Computed values

Formula	Space group	Method	Volume [Å³/atom]	expt.
NbRh	Pmma	r2SCAN	15.7	volume 15.25 Å³/atom (diffraction)